First-principles data

| crystal | space group | system | functional | remark | highest optical phonon frequency at Γ [cm-1] | expt. |
|---|---|---|---|---|---|---|
| orthorhombic CsAuZnTe2 | No. 67 | - | SevenNet-0 (machine-learned potential) | without LO-TO splitting | 158 | - |
| rhombohedral AuSn2 | No. 166 | +0.75% [11-20]/[0001] shear strain | SOGGA | without LO-TO splitting | 115 | - |
| orthorhombic ordered AlP0.75Sb0.25 | No. 38 | -1.2% strain applied along the [100] axis | PBEsol | without LO-TO splitting | 429 | - |
| cubic NbNiSn | No. 216 | - | PBEsol | without LO-TO splitting | 224 | - |
| monoclinic CdSnSiO5 | No. 15 | -2.4% strain applied along the [001] axis | r²SCAN | without LO-TO splitting | 961 | - |
| AgInSe2 | R-3m | +1.5% biaxial strain in the (11-20) plane | LDA | without LO-TO splitting | 168 | unstrained AgInSe2 (I-42d): highest zone-centre phonon 219 cm⁻¹ (single crystal, polarised far-infrared reflectivity at room temperature) |
| orthorhombic RbCa2Cl5 | No. 71 | under 3 GPa | r²SCAN | without LO-TO splitting | 294 | - |
| monoclinic ordered In0.75Ga0.25As0.25P0.25Sb0.5 | No. 8 | (001) plane strained biaxially by -1.5% | r²SCAN | without LO-TO splitting | 341 | - |
| KMgBiCl6 | P312 | - | r²SCAN | without LO-TO splitting | 278 | - |
| monoclinic ordered In0.25Al0.75Sb0.5As0.5 | No. 8 | ε_biax = +1.6% in the (010) plane, all other strains zero | PBEsol | without LO-TO splitting | 333 | - |
| trigonal HfSnS2Te2 | No. 164 | - | rVV10 | without LO-TO splitting | 293 | - |
| orthorhombic RbSnH | No. 40 | lattice fixed to that of KSnH | r²SCAN | without LO-TO splitting | 1580 | - |
| cubic CsCu | No. 221 | - | r²SCAN | without LO-TO splitting | 72 | - |
| tetragonal NaAuS2 | No. 127 | - | BEEF-vdW | without LO-TO splitting | 313 | - |
| orthorhombic Mg3MoP4 | No. 31 | +1% [100] uniaxial strain, lateral dimensions fixed | PET-OMAD-S (machine-learned potential) | without LO-TO splitting | 420 | - |
| rhombohedral ordered Ga1.5In0.5S3 | No. 146 | - | PBEsol | without LO-TO splitting | 356 | - |
| orthorhombic SrPtO3 | No. 74 | (100) plane strained biaxially by -2% | PBEsol | without LO-TO splitting | 676 | - |
| rhombohedral Cd3Mg4S6Se | No. 160 | - | PBEsol | without LO-TO splitting | 384 | - |
| orthorhombic AlHBr | No. 71 | lattice fixed to that of TlHBr | PBEsol | without LO-TO splitting | 4204 | - |
| MoPt3 | Pm-3m | - | r²SCAN | without LO-TO splitting | 170 | - |
| cubic SiSe2 | No. 205 | - | HSE06 | without LO-TO splitting | 339 | SiSe2 (bulk chain structure of edge-sharing tetrahedra, Ibam): highest zone-centre phonon 515 cm⁻¹ (Raman) |
| monoclinic BiAsTe | No. 12 | under 1 GPa | rVV10 | without LO-TO splitting | 203 | - |
| tetragonal LaCuOTe | No. 129 | - | r²SCAN | without LO-TO splitting | 409 | - |
| trigonal ordered In0.5Al1.5NAs | No. 156 | - | HSE12s | without LO-TO splitting | 717 | - |
| monoclinic ordered Ga0.6In0.4As0.8Sb0.2 | No. 8 | - | GFN1-xTB (tight binding) | without LO-TO splitting | 258 | - |
| tetragonal In2AlAs2Sb | No. 119 | under 6 GPa | PBEsol | without LO-TO splitting | 364 | - |
| orthorhombic SrYLiSe3 | No. 63 | - | PET-MAD-S 1.6 (machine-learned potential) | without LO-TO splitting | 396 | - |
| tetragonal ordered SrMgSi0.5Ge0.5 | No. 99 | - | PET-OMAD-S (machine-learned potential) | without LO-TO splitting | 284 | - |
| tetragonal CaCu2SiS4 | No. 121 | -0.8% strain applied along the [100] axis | PBEsol | without LO-TO splitting | 512 | - |
| Sr2CaTe3 | P-3m1 | - | LDA | without LO-TO splitting | 204 | - |
| C15 NbCr2 | - | - | r²SCAN | without LO-TO splitting | 408 | - |
| rhombohedral Y2Zr3Zn2 | No. 160 | - | PBEsol | without LO-TO splitting | 202 | - |